tetragonal zinc silicate [#121], at 3 GPa / rigid-ion Morse (force field) / volume per atom 12.0 Å3/atom [experiment: Zn2SiO4 (R-3) at ambient pressure: volume 12.46 Å³/atom (diffraction)]
Pt5Sn2 [P4/mmm] / GGA-PBEsol / volume per atom 17.3 Å3/atom
hexagonal InPt₅ [#189], +0.8% biaxial strain in the (0001) plane / r²SCAN / volume per atom 16.1 Å3/atom
NiAgCu2 [P2/m] / LDA / volume per atom 12.0 Å3/atom
cubic IrMoTa₂ [#225] / GGA-PBEsol / volume per atom 16.0 Å3/atom
rhombohedral BTO [#148] / r²SCAN+SOC / volume per atom 14.4 Å3/atom [experiment: BaTiO3 (R3m): volume 12.84 Å³/atom (diffraction)]
V2TiSiC4 [P3m1] / r²SCAN / volume per atom 11.5 Å3/atom
cubic PtCoCa₈ [#225] / HSE / volume per atom 35.3 Å3/atom
monoclinic AlGaZnS₂O₂ [#5], -2% biaxial strain in the (001) plane / B1WC / volume per atom 15.7 Å3/atom
rhombohedral GeSi₄C₅ [#160] / GFN1-xTB (tight binding) / volume per atom 11.5 Å3/atom
antiperovskite InLa₃O [#221], at 1.5 GPa / GGA-PBEsol / volume per atom 24.7 Å3/atom
hexagonal MoTiCAs [#186] / HSE12+SOC / volume per atom 12.8 Å3/atom
rhombohedral Zn₂KBO₃Cl₂ [#155], -0.75% biaxial strain in the (0001) plane / HSE / volume per atom 21.0 Å3/atom
MgNb2O5 [Cmcm] / GGA-PBEsol / volume per atom 14.1 Å3/atom
tetragonal Ru₂VSi [#123] / GGA-PBEsol / volume per atom 12.6 Å3/atom
rhombohedral CoPtO₂ [#166] / LDA / volume per atom 9.8 Å3/atom